CuPt-ordered In₀.₅Al₀.₅P, point defect Sn_Al, 14.3% Sn doping / PBE+D3(BJ) / calculated largest Eg near the Fermi energy: 1.073 eV / calculated energy separation between the highest filled and lowest empty states: 0.000 eV; vs measured: In0.5Al0.5P (alloy, F-43m): smallest direct gap 2.69 eV (film, 5 K)